Calculated properties

crystal & symmetry & case & functional & remark & result & observed \\
\hline
PbZrO3 & Amm2 & +4.5% shear strain between [100] and [010] & RS-DDH+SOC & - & calculated minimum vertical band gap 3.939 eV & - \\
Be3SeTe2 & Cc, monoclinic & - & TASK & - & calculated minimum vertical band gap 3.471 eV & - \\
Ag15P4S16Cl3 & I-43d, cubic & - & r²SCANh & - & calculated minimum vertical band gap 2.498 eV & - \\
Ca2SrAl2As4 & C2/m, monoclinic & - & hybrid DFT (HSE06) & doubtful & calculated minimum vertical band gap 0.683 eV & - \\
Cu2SiSe3 & Cc, monoclinic & (100) in-plane biaxial strain of +4.5% & hybrid DFT (HSE06) & - & calculated minimum vertical band gap 1.091 eV; median optical excitation energy 4.291 eV & - \\
In2GaBP4 & I-42m, tetragonal & - & hybrid DFT (HSE06) & - & calculated minimum vertical band gap 1.573 eV & - \\
3R-GaSe & - & at p = 1.5 GPa & HSE06+D3 & - & calculated minimum vertical band gap 1.823 eV & GaSe (R3m) at ambient pressure: band gap 2.01 eV (295 K, photoluminescence peak) \\
AgCdGaTe2Se & Cc, monoclinic & - & hybrid DFT (HSE06) & - & calculated minimum vertical band gap 0.986 eV & - \\
KSeO4 & P-1, triclinic & - & hybrid DFT (HSE06) & - & calculated minimum vertical band gap 5.389 eV & - \\
Mg3BN3 & P4/mmm, tetragonal & biaxially strained by +1.5% in the (100) plane, cell otherwise fixed & GW (G₀W₀@r²SCAN) & - & calculated minimum vertical band gap 1.964 eV & - \\
wurtzite CdSe & P63mc & +1.2% uniaxial strain along [1-100] & hybrid DFT (HSE06) & - & calculated minimum vertical band gap 1.504 eV; orientationally averaged effective hole mass (harmonic average) 0.331 m_e; E(ε) − E(0) 0.600 meV per atom; uniaxial stress (+ tensile, − compressive) 0.556 GPa & unstrained CdSe (P63mc): band gap 1.7 eV (300 K), hole mass 0.6 m_e (density-of-states) \\
C12H24N2Te2 & P-1 & - & DSH & - & calculated minimum vertical band gap 3.045 eV & - \\
GaAl3P2As2 & Amm2 & -1.6% biaxial strain in the (010) plane & HISS & - & calculated minimum vertical band gap 2.213 eV & - \\
CaHfPb2O6 & P4mm, tetragonal & - & GW (G₀W₀@PBE) & - & calculated minimum vertical band gap 2.203 eV & - \\
C2H6Hg & P21/c, monoclinic & shear strain of +2.25% between the [001] and [010] directions & DD-r²SCANH & - & calculated minimum vertical band gap 6.904 eV & - \\
PbFCl-type LaSF & - & (001) in-plane biaxial strain of +1% & hybrid DFT (HSE06) & - & calculated minimum vertical band gap 2.281 eV & unstrained LaSF (P4/nmm): band gap 2.8 eV (optical absorption edge) \\
Cd3Zn2Se2Te3 & R3m, rhombohedral & shear strain of +2.25% between the [1-100] and [0001] directions & DFT-PBEsol & - & calculated minimum vertical band gap 0.310 eV & - \\
Li2CuPS4 & I-42m & - & hybrid DFT (HSE06) & - & calculated minimum vertical band gap 2.934 eV; median optical excitation energy 7.147 eV & - \\
Ca4MgTe5 & R-3m, rhombohedral & - & WC & - & calculated minimum vertical band gap 2.465 eV & - \\
GaAlO3 & Cmcm, orthorhombic & - & AM05 & - & calculated minimum vertical band gap 2.741 eV & GaAlO3 (alloy, R-3c): band gap 6.45 eV (film, XPS energy-loss onset) \\
Ba2ScBiPb2O9 & Cmmm & - & mTASK & - & calculated minimum vertical band gap 1.509 eV & - \\
Sn3S2Te & P-3m1, trigonal & cell parameters taken from Pb3S2Te & hybrid DFT (HSE06) & - & calculated minimum vertical band gap 0.221 eV & - \\
Ba3Ca2Nb4O15 & P3m1, trigonal & cell parameters taken from Ba3Sr2Nb4O15 & hybrid DFT (HSE06) & - & calculated minimum vertical band gap 4.136 eV & - \\
K4Li2AlGaP4 & I222, orthorhombic & (001) in-plane biaxial strain of -1.5% & hybrid DFT (HSE06) & - & calculated minimum vertical band gap 2.617 eV; E(ε) − E(0) 2.361 meV per atom; half-trace of the in-plane stress tensor (compression negative) -1.049 GPa & - \\
Cs3SO4Cl & P-43m & - & DFT (r2SCAN) & - & calculated minimum vertical band gap 4.409 eV & - \\
C10H10O4Te2 & P-1, triclinic & - & evGW0@r²SCAN & - & calculated minimum vertical band gap 5.211 eV & - \\
ordered Ge0.5Sn0.5O2 & C2, monoclinic & at p = 5 GPa & PBEsol+D3(BJ) & - & calculated minimum vertical band gap 1.426 eV & - \\
RuIn3 & P42/mnm, tetragonal & - & DFT (LDA) & - & calculated minimum vertical band gap 0.563 eV & - \\
AgAuCl4 & C2/m, monoclinic & +4.5% axial strain along [001] at fixed cross-section & HSE06+D3 & - & calculated minimum vertical band gap 2.317 eV; E(ε) − E(0) 3.291 meV per atom; uniaxial stress (+ tensile, − compressive) 0.927 GPa & - \\
NaP3O8 & C2/m, monoclinic & uniaxial [001] strain of -3% & DFT (r2SCAN) & - & calculated minimum vertical band gap 5.452 eV & - \\
Fr3KBr4 & Cmmm, orthorhombic & uniaxial [010] strain of +1.5% & DD-r²SCANH & - & calculated minimum vertical band gap 6.723 eV & - \\
FeSi-type RuSi & - & (111) in-plane biaxial strain of -0.75% & MN15-L & - & calculated minimum vertical band gap 0.443 eV & unstrained RuSi (P213): band gap 0.26 eV (electrical transport) \\